First-principles data

Crystal & Space group & Case & Theory & Remark & Volume [Å³ per atom] & experiment \\
\hline
ZnGePAs & R3m, no. 160 & P = 4 GPa & HISS & - & 20.2 & - \\
Sn2HfSc3C2 & P3m1, no. 156 & - & LAK & - & 18.5 & - \\
Ca2SbAu & I4/mmm, no. 139 & - & DFT-HSE06 & - & 26.5 & - \\
Ga7Hg & Fm-3m, no. 225 & - & DFT-r2SCAN & - & 18.7 & - \\
sanmartinite (WZnO4) & - & ε_[001] = +1.2%, uniaxial & SevenNet-0 (machine-learned potential) & - & 11.6 & unstrained WZnO4 (P2/c): volume 11.07 Å³/atom (293 K, diffraction) \\
Al3In4P6As & Cm, no. 8 & - & DFT-r2SCAN & - & 23.7 & - \\
VCu2TeS3 & Cm, no. 8 & biaxial ε_∥ = -0.75%, (001) plane & HSE06+D3(BJ) & - & 20.1 & - \\
Mg2SiO4 & I-42d, no. 122 & - & rigid-ion Morse (force field) & - & 11.6 & Mg2SiO4 (Pnma): volume 10.34 Å³/atom (diffraction) \\
NiCaGe & P4/nmm, no. 129 & - & DFT-PBEsol & - & 18.7 & - \\
TiPbK2Te4 & P2/m, no. 10 & - & DFT-PBEsol & - & 32.9 & - \\
beta-MoSi2 & P6222, no. 180 & - & AM05 & - & 13.1 & MoSi2 (I4/mmm): volume 13.42 Å³/atom (diffraction) \\
hexagonal La2O3 & P-3m1, no. 164 & - & HSE12s & - & 16.2 & La2O3 (Ia-3): volume 18.62 Å³/atom (diffraction) \\
Al4SiC4 & P63mc, no. 186 & ε_[11-20] = +1.5%, uniaxial & r²SCAN+D3(BJ)-ATM & - & 11.2 & unstrained Al4SiC4 (P63mc): volume 11.20 Å³/atom (298 K, diffraction) \\
ordered Al0.8Ga0.2N & Immm, no. 71 & biaxial ε_∥ = -1.2%, (001) plane & r²SCAN+D4 & - & 8.2 & - \\
Mg2PN3 & Cmc21 & -1% biaxial strain in the (100) plane & DFT-r2SCAN & - & 10.6 & unstrained Mg2PN3 (Cmc21): volume 10.87 Å³/atom (diffraction) \\
SnScBa & P4/nmm, no. 129 & - & DFT-HSE06 & - & 34.2 & - \\
VInPF6 & P3 & - & DFT-PBEsol & doubtful: two programs disagree under PBEsol & 20.7 & - \\
ordered Mg0.75Zn0.25O & P4/nmm, no. 129 & biaxial ε_∥ = -0.75%, (001) plane & rigid-ion Morse (force field) & - & 9.3 & - \\
Cd2Ca3 & Immm, no. 71 & - & AM05 & - & 30.9 & - \\
MoAs2 & Pa-3, no. 205 & - & DFT-r2SCAN & - & 20.6 & MoAs2 (C2): volume 16.77 Å³/atom (diffraction) \\
In2Al2PAs3 & P3m1 & - & DFT-PBEsol & - & 24.7 & - \\
B4P3Sb & Amm2 & +1.5% uniaxial strain along [001] & DFT-r2SCAN & - & 13.3 & - \\
ordered Zn0.5Cd0.5Te & Cm, no. 8 & - & DFT-r2SCAN & - & 31.7 & - \\
NbTiP2 & P-3m1, no. 164 & - & MS2 & - & 15.7 & - \\
SnIr2GeTe8 & P-1, no. 2 & - & DFT-HSE06 & - & 27.0 & - \\
Ca4CoCuAg2N2 & I4/mmm & - & r²SCAN+rVV10 & - & 18.2 & - \\
W3V & Fm-3m & - & SOGGA & - & 14.9 & - \\
Ag3Al2GaSe6 & C2 & - & vdW-DF3-opt1 & - & 24.4 & - \\
Cd3Hg2S2Te3 & Imm2, no. 44 & - & PET-MAD-S 1.6 (machine-learned potential) & - & 31.2 & - \\
Ti2CB & P-3m1, no. 164 & - & DFT-PBEsol & - & 10.6 & - \\
Ag3ScY & Cmcm, no. 63 & - & DFT-HSE06 & - & 21.1 & - \\
MgPb3Se2Te2 & R3m, no. 160 & - & DFT-r2SCAN & - & 29.9 & - \\